Simulation summary

We ran rev-vdW-DF2 on hexagonal FeGe in P6/mmm (-3.6% uniaxial strain along [1-100]) and found that its net magnetic moment μ is 0.68 μB/atom. In experiments on unstrained FeGe (cubic B20, P213), the saturation moment per atom is 0.5 μB. When PrTeF in P4/nmm is calculated with B1WC, the net magnetic moment μ is 0.67 μB/atom. We ran PBEsol+U on MnZr$_{3}$O in Pm$\bar{3}$m (-1% uniaxial strain along [110]) and found that its net magnetic moment μ is 0.74 μB/atom. When D019 SnFe$_{3}$ (-2.4% biaxial strain in the (0001) plane) is calculated with r²SCAN+SOC, the net magnetic moment μ is 1.96 μB/atom. As measured, SnFe3 (P63/mmc) has a net moment of 1.7 μB/atom (at 2 K, by SQUID magnetometry, on a single crystal). When FeMgO$_{2}$ in P4/mmm is calculated with r²SCAN+rVV10 (remark: doubtful: the run may have ended in a false, metastable or unconverged electronic or spin state), the net magnetic moment μ is 1.00 μB/atom. We ran HSE03 on AlTiBiLaO$_{6}$ in R3 and found that its net magnetic moment μ is 0.10 μB/atom. When Ru$_{2}$Nd$_{2}$GeSi in P4mm (at 4 GPa) is calculated with PBEsol, the net magnetic moment μ is 1.17 μB/atom. When AlCoRhZr in F$\bar{4}$3m is calculated with HISS (remark: not the ground state), the net magnetic moment μ is 0.25 μB/atom.